First-principles data

formula & symmetry & system & method & remark & result & measured \\
\hline
CdSb$_{6}$S$_{8}$I$_{4}$ & P$\bar{1}$ & neutral vacancy on the antimony sublattice (site 2 of 3), supercell size: 38 atoms & optPBE-vdW & doubtful: this method may have relaxed the cell to another structure than the given one & calculated widest gap in the density of states around E$_{F}$ 1.279 eV; calculated HOMO-LUMO energy gap ΔE$_{HL}$ 0.000 eV & - \\
Zr$_{2}$GaN & R3m & neutral vacancy on the zirconium sublattice (site 1 of 2), supercell size: 28 atoms & r²SCAN & - & mean outward NN displacement Δr around the defect 0.092 Å; largest displacement magnitude among host-lattice atoms 0.123 Å & - \\
Nb3Mn5Co3Al & P3m1 & neutral Mn vacancy (next to 3 Co and 3 Mn), 36-atom cell & GGA-PBEsol & - & mean outward NN displacement Δr around the defect -0.054 Å; largest displacement magnitude among host-lattice atoms 0.088 Å & - \\
Ba$_{2}$SnBi$_{2}$(100) surface & Cmc2$_{1}$ & d$_{slab}$ = 4.7 Å & GGA-PBEsol & - & electron affinity (EA) 2.86 eV & - \\
GaAl$_{5}$N$_{4}$P$_{2}$ & Cm & silicon-on-phosphorus substitution (site 2 of 2), on 1 of 8 sublattice sites & r²SCAN & - & calculated HOMO-LUMO energy gap ΔE$_{HL}$ 0.000 eV & - \\
Rb$_{2}$PdF$_{3}$Cl & Amm2 & neutral vacancy on the rubidium sublattice, supercell size: 28 atoms, reference: pure elements & r²SCAN & - & ΔE$_{f}$ 4.98 eV & - \\
RhCoCuAl$_{3}$(010) surface & Amm2 & d$_{slab}$ = 4.1 Å & LDA & doubtful: it includes the strain energy of another functional's geometry & specific surface energy 2.10 J/m² & - \\
Th2S2SeH2 & - & sheet & r²SCAN & - & electron affinity (EA) 4.37 eV & - \\
GdMnSi & P4/nmm & - & GGA-PBEsol & - & cell length a 3.903 Å; c-axis lattice parameter 7.062 Å; crystal density 7.417 g cm⁻³; avg. NN distance r$_{NN}$ 2.568 Å; mean Mn–neighbor distance (4 nearest neighbors) 2.395 Å & a = 4.018 Å (powder diffraction) \\
Cs$_{3}$RbCd$_{2}$Pb$_{2}$ & Pm & neutral vacancy on the cesium sublattice (site 3 of 3), supercell size: 32 atoms, reference: pure elements & PET-OMat-S+D3(BJ) (machine-learned potential) & - & ΔE$_{f}$ 0.86 eV & - \\
LiCa$_{2}$NSe & P4/mmm & germanium-on-nitrogen substitution, on 1 of 8 sublattice sites & PBEsol+D3(BJ) & doubtful & total spin magnetic moment of the cell 0.333 μB; largest local magnetic moment (spin contribution) 0.138 μB & - \\
Sr$_{5}$N$_{2}$S$_{2}$(010) surface & C2/m & d$_{slab}$ = 7.3 Å & LDA & - & calculated bandgap 0.64 eV & - \\